Calculated properties

When ordered Mg0.4Zn0.6O [No. 8] (-1.2% biaxial strain in the (001) plane) is calculated with DFT (PBEsol) (remark: doubtful), the hole eff. mass (directional harmonic avg.) is 0.713 mₑ. We ran rSCAN on SiO2 [No. 56] and found that its computed lowest direct bandgap is 6.359 eV. Measurements on SiO2 (P42/mnm) find an optical gap of 8.75 eV (single crystal, 290 K, optical absorption threshold). We ran SevenNet-0+D3(BJ) (machine-learned potential) on ordered Mg0.25Cd0.5Zn0.25S [No. 156] and found that its wavenumber of the lowest-lying optical phonon at the Brillouin zone centre (negative if imaginary) is 36.40 cm-1. When Pb4V3O13Se [No. 160] is calculated with PBE+U, the largest on-site spin moment is 1.030 μ_B. When FeCrLa2O6 [No. 225] is calculated with DFT (PBEsol) (remark: not the ground state), the computed electronic band gap is 0.00 eV. We ran MACE-MPA-0 (machine-learned potential) on SnNiMn5Ge [No. 38] and found that its G_VRH is 52.59 GPa, its E_VRH is 128.6 GPa, its Poisson's ratio (Hill) is 0.222, its speed of sound (longitudinal, polycrystalline) is 4.245 km/s, its aggregate shear-wave velocity VS is 2.537 km/s and its θD from the mean sound velocity is 352.5 K. When Al2NiTi [No. 225] is calculated with DFT (PBE), the mean atomic volume is 14.2 Å^3/atom. We ran PBE+D3(BJ) on Nb3WS7Se [No. 156] (+1% biaxial strain in the (0001) plane, other dimensions held) and found that its average nearest-neighbor distance is 2.468 Å, its smallest first-neighbour distance of sulfur is 2.440 Å and its largest S–ligand distance in the first coordination shell is 2.470 Å. When Al3GaO6 [Cm] (-4.5% biaxial strain in the (010) plane) is calculated with DFT (PBEsol), the wavenumber of the lowest-lying optical phonon at the Brillouin zone centre (negative if imaginary) is 154.3 cm-1. When cubic TlI is calculated with DFT (PBE), the mean atomic volume is 39.4 Å^3/atom. Experimentally, it has a volume of 36.99 Å³/atom (diffraction). We ran HSE03 on Hf2Pb3O7 [No. 139] and found that its computed lowest direct bandgap is 2.864 eV. We ran DFT (r2SCAN) on NbVO4 [No. 14] (spins ferromagnetic) and found that its density of electronic states g(E) within roughly 0.4 eV on either side of the Fermi level is 0.217 states/eV per atom, its spin polarization near the Fermi level is 88.94 % and its largest on-site spin moment is 1.776 μ_B.